DFT results

r2SCAN meta-GGA gives monoclinic O5Pb2W in No. 12 a theoretical energy gap of 3.36 eV. Experiment gives it a band gap of 3.9 eV (powder, UV/Vis reflectance absorption edge).
r2SCAN meta-GGA predicts that orthorhombic AsLiMnPd in No. 67 has a theoretical energy gap of 0.00 eV.
HSE06 hybrid DFT gives hexagonal K3Se5Ta in No. 176 a theoretical energy gap of 0.00 eV.
HSE06 hybrid DFT predicts that rhombohedral AuO2Sc in No. 166 has a theoretical energy gap of 2.95 eV.